Simulation summary

compound  symmetry  case  theory  remark  result  experiment
rock-salt titanium nitride(110)  Fm-3m, No. 225  6.0 Å thick film  DFT-LDA  doubtful: it includes the strain energy of another functional's geometry  surface energy 3.23 J/m²  -
trigonal ordered Ga0.5Al0.5P0.25As0.75  P3m1, No. 156  neutral As antisite on the Al site (next to 1 As and 3 P), 32-site supercell, all Δμ = 0 relative to the elemental phases  GGA-PBE  -  defect formation energy 2.23 eV  -
Al2AsSb  R3m  (11-20) surface, 6.3 Å film  GGA-PBE  -  electron affinity 4.94 eV  -
tetragonal GeS2 (germanium disulfide)  P4_2/nmc, No. 137  -  GW (G₀W₀@PBEsol)  -  calculated band gap 2.28 eV  GeS2 (amorphous): optical gap = 3.15 eV
monoclinic manganese rhodium phosphide MnRhP4  P2/m, No. 10  neutral P antisite on the Mn site, supercell size: 24 atoms  r²SCAN  -  density of states within about 0.4 eV of the Fermi level 0.218 states/eV per atom  -
monoclinic Ga2Al2N3As  Cm, No. 8  -  GGA-PBE  -  energy of formation -0.44 eV per atom  -
cubic ordered GaAs0.75P0.25  P-43m, No. 215  -  GGA-PBEsol  -  calculated widest gap near the Fermi level 0.735 eV; calculated gap between filled and empty levels 0.735 eV  GaAs0.75P0.25 (alloy, F-43m): band gap = 1.72 eV (film, photoluminescence)
trigonal Ga3P2As(11-20)  P3m1, No. 156  3.9 Å thick film  GGA-PBE  doubtful: it includes the strain energy of another functional's geometry  surface energy 0.51 J/m²  -
tetragonal indium lead telluride In4PbTe3  I4/mcm, No. 140  -  DFT-LDA  doubtful: it includes the strain energy of another functional's geometry  energy of formation -0.17 eV per atom  -
ordered PtCd0.5Zn0.5  -  (110) surface slab, thickness ≈ 8 Å, In substituted for the outermost Cd  r²SCAN  -  work function 4.60 eV  -
Zn2PI  P3m1  (11-20) surface, 6.1 Å film  HSE06@PBE  -  calculated band gap 2.89 eV  -
monoclinic copper zinc sulfide CuZnS4  P2_1/c, No. 14  -  PET-OMat-S (machine-learned potential)  -  bulk modulus 70 GPa  -
GaAl3  C2/m  Zn substituting for Ga, 1 in 9  PET-OMat-S (machine-learned potential)  -  substitution energy 0.00 eV  -
rock-salt lanthanum antimonide(001)  Fm-3m, No. 225  16.4 Å thick film  PET-OMat-S (machine-learned potential)  -  surface energy 0.48 J/m²  -
orthorhombic Cs2AgInBr3Cl3  Fmm2, No. 42  -  GGA-PBEsol  doubtful: the cell and its end members may not have kept one structure  energy of mixing from Cs2AgInCl6 and Cs2AgInBr6 in the Fm-3m structure 5.548 meV/atom  -
orthorhombic cadmium mercury telluride CdHg2Te3(010)  Imm2, No. 44  6.9 Å thick film  GGA-PBEsol  -  mean distance to the nearest neighbour 2.773 Å; distance between the film's outermost nuclei 4.961 Å; shortest distance between two atoms 2.758 Å  -
MgAg2  Cmcm  (001) surface, 7.1 Å film  EAM (force field)  -  surface energy 0.72 J/m²  -
monoclinic Cd5ZnSe3Te3  Cm, No. 8  neutral Se antisite on the Te site (next to 3 Cd and 1 Zn), 36-site supercell, all Δμ = 0 relative to the elemental phases  SevenNet-0 (machine-learned potential)  -  defect formation energy -0.32 eV  -
cubic intermetallic PtInGa  F-43m, No. 216  -  GGA-PBE  -  volume 20.5 Å³ per atom  -
Fe5Co2PtNi2  P4mm  Au substituting for Fe (next to 4 Co, 4 Fe and 4 Ni), 20% Au  r²SCAN  doubtful: it relaxed to a cell whose proportions differ from the given one's by over 8%  density of states within about 0.4 eV of the Fermi level 0.617 states/eV per atom; spin polarisation near the Fermi level -57.45 %; net spin moment of the cell 17.79 μB; largest spin moment on one atom 3.265 μB  -
Cu2FeSnS4  Fmm2  Bi substituting for Sn, 1 in 4  GGA-PBEsol  -  lattice constant a 7.689 Å; lattice constant b 7.661 Å; lattice constant c 10.54 Å; mean distance from the doped site to its 4 nearest neighbours 2.653 Å; change in volume per atom 1.372 %  -
willemite-II silicon nitride  -  neutral N vacancy, supercell size: 28 atoms  GGA-PBEsol  -  mean outward shift of the defect site's first shell of neighbours -0.063 Å; largest shift of a host atom 0.078 Å  -
tetragonal titanium nickel platinum silicide Ti2NiPtSi2  P-4m2, No. 115  -  GGA-PBEsol  doubtful  hole mass (harmonic mean over directions) 0.881 m_e  -
orthorhombic intermetallic Fe2PtNi  Pmmm, No. 47  -  WC  -  net moment 1.63 μB per atom  -
3C-silicon carbide(110)  -  film thickness: 15.5 Å, termination: H  PET-OMat-S+D3(BJ) (machine-learned potential)  -  surface energy relative to the bulk and H2 molecules 0.113 J/m²  -
CuPt-type In0.5Ga0.5P(11-20)  -  6.1 Å thick film  PET-MAD-S 1.6 (machine-learned potential)  -  surface energy 0.79 J/m²  -
orthorhombic Si3Ge2Sn  Imm2, No. 44  neutral Ge vacancy (next to 4 Si), 30-site supercell, all Δμ = 0 relative to the elemental phases  GGA-PBEsol  -  defect formation energy 1.11 eV  -
CdPbSTe  R3m  Bi substituting for Pb, 1 in 7  PET-MAD-S 1.6 (machine-learned potential)  -  substitution energy 0.68 eV  -
monoclinic ordered Hf0.5Zr0.5Si(001)  P2_1/c, No. 14  12.2 Å thick film  GGA-PBEsol  -  surface energy 2.39 J/m²  -
rhombohedral ordered GeTe0.25Se0.75  R3m, No. 160  -  DFT-LDA  -  elastic constant C44 41.67 GPa; Poisson's ratio (Hill average) 0.228; longitudinal speed of sound in a polycrystal 3.960 km/s; transverse speed of sound in a polycrystal 2.352 km/s; elastic Debye temperature 273.6 K  -
alpha-molybdenum trioxide  Pnma, No. 62  -  HSE06@PBE  -  calculated band gap 3.34 eV  band gap = 2.9 eV (crystalline)
trigonal barium gallium hydride BaGa2H2  P-3m1, No. 164  -  GGA-PBE  -  lattice constant a 4.553 Å; lattice constant c 4.937 Å  a = 4.529, c = 4.899 Å (diffraction)